First-principles data

| compound | symmetry | system | functional | remark | result | measured |
|---|---|---|---|---|---|---|
| alpha-zirconium | P63/mmc | - | r²SCAN | - | volumetric mass density 6.443 g/cm³; mean nearest-neighbor separation 3.185 Å; lattice parameter a 3.247 Å; lattice constant c 5.151 Å; min. NN distance for Zr 3.185 Å | density 6.5 g/cm³ (α), a = 3.231 Å (α, hP2) |
| LaIr3B2 | P6/mmm | - | PBEsol | - | volumetric mass density 14.93 g/cm³; mean nearest-neighbor separation 2.365 Å; lattice parameter a 5.542 Å; lattice constant c 3.083 Å; ⟨d⟩ from the La site to its 20 NNs 3.171 Å | a = 5.546, c = 3.115 Å (300 K, powder XRD) |
| antiperovskite La3InN | Pm-3m | +2.4% biaxial strain in the (001) plane | PBEsol | - | volumetric mass density 6.732 g/cm³; mean nearest-neighbor separation 2.759 Å; d_min(In–first shell) 3.603 Å; maximum distance from In to its first-shell neighbors 3.667 Å; out-of-plane strain normal to (001) -1.168 % | unstrained La3InN (cubic, Pm-3m): density 6.821 g/cm³ (calculated from X-ray lattice parameter) |
| cubic perovskite potassium trifluoromagnesate | Pm-3m | +1.2% biaxial strain in the (001) plane | PBE | - | volumetric mass density 2.969 g/cm³; mean nearest-neighbor separation 2.196 Å; d_min(Mg–first shell) 2.008 Å; maximum distance from Mg to its first-shell neighbors 2.047 Å; out-of-plane strain normal to (001) -0.736 % | unstrained KMgF3 (Pm-3m): density 3.2 g/cm³ |
| FeAl | Pm-3m | +0.8% biaxial strain in the (001) plane | PBE | - | volumetric mass density 5.750 g/cm³; mean nearest-neighbor separation 2.495 Å; d_min(Al–first shell) 2.495 Å; maximum distance from Al to its first-shell neighbors 2.495 Å; out-of-plane strain normal to (001) -0.824 % | unstrained FeAl (Pm-3m): density 5.56 g/cm³ |
| LiCdN | P21/c | - | PBEsol | - | volumetric mass density 5.529 g/cm³; mean nearest-neighbor separation 2.078 Å; lattice parameter a 5.087 Å; length of lattice vector b 5.438 Å; lattice constant c 7.401 Å; angle β between the conventional lattice vectors a and c 128.5 deg | - |
| CoSnO3 (cobalt metastannate) | R-3 | - | PBEsol | not the ground state | volumetric mass density 6.678 g/cm³; mean nearest-neighbor separation 2.030 Å; lattice parameter a 5.291 Å; lattice constant c 13.89 Å; ⟨d⟩ from the Co site to its 6 NNs 2.103 Å | - |
| HfW2VSi4 | Pm | - | r²SCAN | - | volumetric mass density 10.06 g/cm³; mean nearest-neighbor separation 2.490 Å; lattice parameter a 5.994 Å; length of lattice vector b 4.036 Å; lattice constant c 9.684 Å; angle β between the conventional lattice vectors a and c 90.14 deg | - |
| TlBi | R-3m | - | PBEsol | - | volumetric mass density 11.52 g/cm³; mean nearest-neighbor separation 3.473 Å; lattice parameter a 3.473 Å; lattice constant c 17.11 Å; min. NN distance for Bi 3.473 Å | - |
| CuAl3 | Pm-3m | - | r²SCAN | - | volumetric mass density 4.087 g/cm³; mean nearest-neighbor separation 2.748 Å; lattice parameter a 3.887 Å; min. NN distance for Cu 2.748 Å | - |
| AuAlGa | F-43m | - | PBEsol | - | volumetric mass density 8.936 g/cm³; mean nearest-neighbor separation 2.607 Å; lattice parameter a 6.021 Å; ⟨d⟩ from the Al site to its 4 NNs 2.607 Å | - |
| LaNbO4 (lanthanum orthoniobate) | P-4m2 | - | r²SCAN | - | volumetric mass density 6.507 g/cm³; mean nearest-neighbor separation 2.154 Å; lattice parameter a 3.619 Å; lattice constant c 5.763 Å; ⟨d⟩ from the La site to its 4 NNs 2.285 Å | LaNbO4 (monoclinic, C2/c): density 5.906 g/cm³ (powder, X-ray density, XRD unit cell) |
| ZrGeO4 (zirconium orthogermanate) | R-3m | - | PBEsol | - | volumetric mass density 6.326 g/cm³; mean nearest-neighbor separation 2.111 Å; lattice parameter a 3.417 Å; lattice constant c 17.74 Å; ⟨d⟩ from the Ge site to its 8 NNs 2.098 Å | - |
| B2 AlCo | Pm-3m | - | PBEsol | - | volumetric mass density 6.294 g/cm³; mean nearest-neighbor separation 2.451 Å; lattice parameter a 2.830 Å; ⟨d⟩ from the Al site to its 8 NNs 2.451 Å | density 6.04 g/cm³, a = 2.86 Å (CsCl type) |
| GeCSi4N8 | R3m | - | LDA | - | volumetric mass density 4.407 g/cm³; mean nearest-neighbor separation 1.678 Å; lattice parameter a 5.490 Å; lattice constant c 13.38 Å; ⟨d⟩ from the C site to its 6 NNs 1.913 Å | - |
| KMo2S6 | Fd-3m | - | PBE | - | volumetric mass density 2.814 g/cm³; mean nearest-neighbor separation 2.541 Å; lattice parameter a 12.60 Å; ⟨d⟩ from the Mo site to its 6 NNs 2.369 Å | - |
| Ba2NdNbO6 (barium neodymium niobate) | C2/m | - | PBE | - | volumetric mass density 6.295 g/cm³; mean nearest-neighbor separation 2.195 Å; lattice parameter a 10.53 Å; length of lattice vector b 6.084 Å; lattice constant c 6.132 Å; angle β between the conventional lattice vectors a and c 125.3 deg | b = 6.045 Å (X-ray powder diffraction, on the paper's own axes); Ba2NdNbO6 (Fm-3m): density 6.534 g/cm³ |
| BeZn2SSe2 | P3m1 | - | r²SCAN | - | volumetric mass density 4.577 g/cm³; mean nearest-neighbor separation 2.308 Å; lattice parameter a 3.826 Å; lattice constant c 9.440 Å; ⟨d⟩ from the Be site to its 4 NNs 2.270 Å | - |
| Zn4SSe3 | P4/mmm | - | PBEsol | - | volumetric mass density 6.226 g/cm³; mean nearest-neighbor separation 2.552 Å; lattice parameter a 3.682 Å; lattice constant c 10.44 Å; ⟨d⟩ from the Zn site to its 6 NNs 2.606 Å | - |
| VCl | Fm-3m | - | r²SCAN | not the ground state | volumetric mass density 3.778 g/cm³; mean nearest-neighbor separation 2.668 Å; lattice parameter a 5.336 Å; ⟨d⟩ from the Cl site to its 6 NNs 2.668 Å | - |
| Pt3Hg3Ga2 | Pmm2 | - | PBEsol | - | volumetric mass density 15.19 g/cm³; mean nearest-neighbor separation 2.653 Å; lattice parameter a 3.973 Å; length of lattice vector b 6.622 Å; lattice constant c 5.513 Å; ⟨d⟩ from the Hg site to its 12 NNs 3.034 Å | - |
| Ta5WN6 | Cm | - | PBEsol | - | volumetric mass density 14.59 g/cm³; mean nearest-neighbor separation 2.068 Å; lattice parameter a 10.34 Å; length of lattice vector b 5.774 Å; lattice constant c 5.163 Å; angle β between the conventional lattice vectors a and c 120.0 deg | - |
| rock-salt indium mononitride | Fm-3m | - | PBE | - | volumetric mass density 8.246 g/cm³; mean nearest-neighbor separation 2.350 Å; lattice parameter a 4.699 Å; ⟨d⟩ from the In site to its 6 NNs 2.350 Å | InN (wurtzite, P63mc): density 6.78 g/cm³ |
| CoCuAl6 | P-6m2 | - | LDA | - | volumetric mass density 4.204 g/cm³; mean nearest-neighbor separation 2.411 Å; lattice parameter a 4.177 Å; lattice constant c 7.433 Å; ⟨d⟩ from the Co site to its 11 NNs 2.575 Å | - |
| HfMoN2 | P-6m2 | - | PBE | - | volumetric mass density 11.38 g/cm³; mean nearest-neighbor separation 2.211 Å; lattice parameter a 2.958 Å; lattice constant c 5.823 Å; ⟨d⟩ from the Mo site to its 6 NNs 2.176 Å | - |
| SnCuO2 | P4mm | - | r²SCAN+D3(BJ) | - | volumetric mass density 5.640 g/cm³; mean nearest-neighbor separation 2.005 Å; lattice parameter a 3.793 Å; lattice constant c 4.385 Å; ⟨d⟩ from the Cu site to its 4 NNs 1.930 Å | - |
| rhombohedral perovskite lanthanum aluminium oxide | - | - | PBE | - | volumetric mass density 6.341 g/cm³; mean nearest-neighbor separation 2.039 Å; lattice parameter a 5.421 Å; lattice constant c 13.21 Å; min. NN distance for Al 1.925 Å | density 6.532 g/cm³ (perovskite, from unit-cell volume), a = 3.791 Å (perovskite, 298 K, pseudocubic) |
| Ba2CaIrO6 | Fm-3m | - | PBEsol | - | volumetric mass density 6.944 g/cm³; mean nearest-neighbor separation 2.159 Å; lattice parameter a 8.324 Å; ⟨d⟩ from the Ca site to its 6 NNs 2.240 Å | a = 8.364 Å (298 K, diffraction) |
| NiCl2 (nickelous chloride) | C2/m | - | rev-vdW-DF2 | not the ground state | volumetric mass density 3.681 g/cm³; mean nearest-neighbor separation 2.386 Å; lattice parameter a 5.976 Å; length of lattice vector b 3.452 Å; lattice constant c 6.008 Å; angle β between the conventional lattice vectors a and c 109.3 deg | NiCl2 (R-3m): density 3.544 g/cm³ |
| CsNaH2O2 | Pm | - | PBEsol | - | volumetric mass density 2.924 g/cm³; mean nearest-neighbor separation 1.503 Å; lattice parameter a 4.601 Å; length of lattice vector b 4.116 Å; lattice constant c 5.995 Å; angle β between the conventional lattice vectors a and c 108.2 deg | - |
| rutile-type tungsten(IV) oxide | - | - | PBE | - | volumetric mass density 10.63 g/cm³; mean nearest-neighbor separation 1.982 Å; lattice parameter a 4.996 Å; lattice constant c 2.700 Å; ⟨d⟩ from the W site to its 6 NNs 2.031 Å | WO2 (P21/c): density 11.05 g/cm³ |
| BaCdF2Cl2 | R-3m | - | PBEsol | - | volumetric mass density 4.164 g/cm³; lattice parameter a 4.968 Å | - |